How well do first-principles methods describe C4H10ClF2N (P21/c)?

Volume: calculated: r2SCAN+rVV10 8.62 Å³/atom | experiment: 9.31 Å³/atom (293 K, diffraction)